## Sc3CuO (Cmcm), +1% uniaxial strain along [100]
r²SCAN results
calculated band gap: 0.0 eV

## GdI3O9 (P21/c, #14)
PBEsol results
volumetric mass density: 6.029 g/cm³
⟨d_NN⟩: 1.882 Å
unit-cell parameter a: 8.695 Å
lattice parameter b: 5.805 Å
c-axis lattice parameter: 16.40 Å
conventional unit cell angle β: 114.8 °
lab value: density = 5.7 g/cm³ (single crystal), a = 8.761, b = 5.908 Å (single crystal, single-crystal X-ray diffraction, on the paper's own axes)

## BiSbSc2Ti2 (I4mm, #107)
r²SCAN results
E_form: -0.6 eV per atom

## Bi3In2Sb (P-6m2, #187), -4.5% uniaxial strain along [0001]
LDA results
remark: doubtful: the k-mesh, or the interpolation on it, may be too coarse
volume: 28 Å³/atom

## Mn3Pt (P-4m2, #115), +3% biaxial strain in the (100) plane
r²SCAN results
calculated band gap: 0.0 eV
lab value: unstrained Mn3Pt (cubic L1_2, Pm-3m): band gap = 0 eV (metallic, no gap)

## AgFePt2 (P4/mmm, #123), on the lattice of FePt2Zn
LDA results
orbital magnetic moment of the most magnetic element: 0.063 μ_B

## Co2RhW (I4/mmm, #139), at 5 GPa
PBEsol results
near-Fermi-level density of states (DOS, window half-width ≈ 0.4 eV): 1.466 states/eV per atom
maximum spin magnetic moment on a single atom: 0.588 μ_B

## BBrClI (P21/m, #11), +0.5% biaxial strain in the (010) plane
HSE06+D3 results
calculated band gap: 4.6 eV

## Ge4HgIr8Li3 (I4/mmm, #139)
PET-OMAD-S (machine-learned potential) results
E_form: -0.1 eV per atom

## Ca2ReO4 (I4/mmm), on the lattice of Ca2MnO4
PBEsol results
near-Fermi-level density of states (DOS, window half-width ≈ 0.2 eV): 0.224 states/eV per atom

## AlB2-type B2Cr
HSE06 results
net magnetic moment μ: 0.8 μB/atom

## Al2Ga3N2P3 (Cm, #8)
SevenNet-0 (machine-learned potential) results
min. optical phonon freq. at Γ (imag. as negative): 75.35 cm⁻¹

## B3In2N5 (I-4m2, #119), at 4 GPa
HSE06 results
remark: doubtful
hole effective mass (harmonic mean over directions): 0.621 m_e

## MoNb (C2/m, #12)
PBEsol results
E_form: -0.1 eV per atom

## AlAu2BO4 (I-4, #82)
PBEsol results
volume: 11 Å³/atom

## Ti5Fe4Au (P4/mmm)
HSEsol results
calculated band gap: 0.0 eV

## Ni3CuAl6 (P3m1)
PBEsol results
near-Fermi-level density of states (DOS, window half-width ≈ 0.2 eV): 0.236 states/eV per atom

## antiperovskite CuFe3N
WC results
net magnetic moment μ: 1.4 μB/atom

## MgAg2SnSe4 (I-42m), -1.5% biaxial strain in the (110) plane
vdW-DF2 results
volume: 30 Å³/atom

## Al2C3W5 (R-3m, #166), at 15 GPa
SevenNet-0 (machine-learned potential) results
volume: 12 Å³/atom

## NbV5 (P-3m1), +2% uniaxial strain along [0001]
PBEsol results
calculated band gap: 0.0 eV

## MoTa7 (I4/mmm, #139), +1.5% biaxial strain in the (001) plane
EAM (force field) results
volume: 18 Å³/atom

## InNi2Ta (P4/mmm, #123), on the lattice of AlTaNi2
PET-OMat-S (machine-learned potential) results
modulus of rigidity (Hill average): 68.25 GPa
Hill-averaged Young's modulus: 189.1 GPa
elastic stiffness constant C11: 311.0 GPa
elastic stiffness constant C12: 239.3 GPa
elastic stiffness constant C13: 264.2 GPa
elastic stiffness constant C33: 320.9 GPa

## CdGaSSb (R3m, #160)
r²SCAN results
unit-cell parameter a: 4.261 Å
c-axis lattice parameter: 20.75 Å
volumetric mass density: 5.129 g/cm³
⟨d_NN⟩: 2.477 Å
shortest Sb–neighbor distance in the first coordination shell: 2.617 Å
longest Sb–X distance (X = first-shell neighbor): 2.789 Å